Experiment gives unstrained Si (Fd-3m) a smallest direct gap of 3.4 eV (298 K, at Γ).
Task: estimate the PBEsol result for hexagonal diamond Si in P63/mmc, hexagonal (+2.4% uniaxial strain along [1-100], other dimensions held) (remark: doubtful: the gap is so narrow that the bands may be crossed or inverted).
Answer: calculated minimum direct band gap 0.658 eV

Task: estimate the PBEsol result for orthorhombic Ni3Cu3P4Cl4 in Imm2, orthorhombic (remark: doubtful: it includes the strain energy of another functional's geometry).
Answer: ΔH_f -0.17 eV/atom

Q: What does PBEsol give for tetragonal Pt6FeMn in P4/mmm, tetragonal?
A: The cell length a is 3.865 Å, the lattice parameter c is 7.746 Å, the ρ_calc is 18.38 g/cm3, the average distance from each atom to its closest neighbor is 2.725 Å, the shortest Mn–neighbor distance in the first coordination shell is 2.733 Å and the longest Mn bond length in the first coordination shell is 2.750 Å.

Task: estimate the SevenNet-0 (machine-learned potential) result for Zn2SSe in R3m.
Answer: elastic modulus C44 22.68 GPa

Q: What does SevenNet-0 (machine-learned potential) give for tetragonal ordered Ge0.5Si0.5O2 in I-4, tetragonal?
A: The ΔH_f is -2.24 eV/atom.

Q: What does PBEsol give for an ultrathin sheet of SnVSe3S (-1.6% biaxial strain in its plane)?
A: The D(E) averaged from about 0.2 eV below to about 0.2 eV above E_F is 0.401 states/eV per atom, the spin polarization P close to the Fermi level is 34.84 %, the max. atomic spin moment m_s is 0.531 μ_B, the energy relative to the unstrained structure is 4.522 meV per atom and the average in-plane stress (tensile positive) is -1.212 N/m.

Q: What does MACE-MPA-0 (machine-learned potential) give for TaMoB4 in Pmmm?
A: The lowest Γ-point phonon frequency excluding acoustic modes (imaginary reported as negative) is 71.80 cm-1.

Task: estimate the PBEsol result for monoclinic Sc3Y2N5 in C2/m, monoclinic (+1.5% biaxial strain in the (001) plane, other dimensions held).
Answer: energy relative to the unstrained structure 7.677 meV per atom and average in-plane stress (tensile positive) 6.582 GPa

Q: What does HSE06 give for CdHgZnSe3 in P3m1?
A: The calculated minimum direct band gap is 0.971 eV.

In experiments on Na6ZnSn2 (C2/m), a = 10.077, b = 5.473, c = 9.316 Å (single crystal, 293 K, single-crystal X-ray diffraction, on the paper's own axes).
Task: estimate the PBEsol result for Na6ZnSn2 in C2/m.
Answer: cell length a 9.985 Å, unit-cell edge length b 5.429 Å, lattice parameter c 9.231 Å, ρ_calc 2.955 g/cm3, average distance from each atom to its closest neighbor 2.967 Å and conventional unit-cell parameter β 98.17 °

Q: What does TPSS give for tetragonal CoPb2N2 in I4/mmm, tetragonal (remark: not the ground state)?
A: The D(E) averaged from about 0.2 eV below to about 0.2 eV above E_F is 0.540 states/eV per atom, the spin polarization P close to the Fermi level is -24.00 % and the max. atomic spin moment m_s is 1.802 μ_B.

Q: What does PET-MAD-S 1.6 (machine-learned potential) give for rhombohedral KCsClI in R3m, rhombohedral?
A: The average volume per atom is 43.0 Å³/atom.

Q: What does PET-OMAD-S (machine-learned potential) give for GeTiO4 in P-421m (-1.6% biaxial strain in the (001) plane)?
A: The average volume per atom is 9.7 Å³/atom.

Task: estimate the PBE result for hexagonal InAg9Sb2 in P-6m2, hexagonal.
Answer: average volume per atom 20.2 Å³/atom

Q: What does PBEsol give for tetragonal Cd2Ni3Pd3N2 in P4mm, tetragonal?
A: The D(E) averaged from about 0.2 eV below to about 0.2 eV above E_F is 0.616 states/eV per atom.

Q: What does SevenNet-0 (machine-learned potential) give for orthorhombic ZrW2N3 in Immm, orthorhombic (remark: doubtful: it relaxed to a cell whose proportions differ from the given one's by over 8%)?
A: The largest normal-mode wavenumber at the simulation cell's Brillouin-zone center is 589.5 cm-1.

Q: What does PBE+U give for cubic NiFe3Cs4F12 in Im-3m, cubic?
A: The ΔH_f is -2.70 eV/atom.

Q: What does r²SCAN give for ZrNbO4 in P4/mmm (+3.38% shear strain between [110] and [001])?
A: The calculated energy gap is 0.00 eV.

Q: What does CHGNet 0.3.0 (machine-learned potential) give for Nb2O5 in Pmmn (-1% uniaxial strain along [001])?
A: The lowest Γ-point phonon frequency excluding acoustic modes (imaginary reported as negative) is 36.36 cm-1.

Task: estimate the PBE result for orthorhombic Al3BN4 in Cmc21, orthorhombic.
Answer: total (electronic + ionic) dielectric constant 9.8

Task: estimate the MACE-MPA-0 (machine-learned potential) result for tetragonal CaReSbBi in I4/mmm, tetragonal.
Answer: lowest Γ-point phonon frequency excluding acoustic modes (imaginary reported as negative) -103.6 cm-1

Task: estimate the SCAN result for Ga2TeSe in P-6m2.
Answer: m_e* 0.08 m_e

Q: What does PBEsol give for monoclinic Ni2PdRuSi2Ge2 in Pm, monoclinic?
A: The D(E) averaged from about 0.2 eV below to about 0.2 eV above E_F is 0.275 states/eV per atom.

Task: estimate the LDA result for orthorhombic TiSiO4 in Cmmm, orthorhombic.
Answer: calculated minimum direct band gap 0.998 eV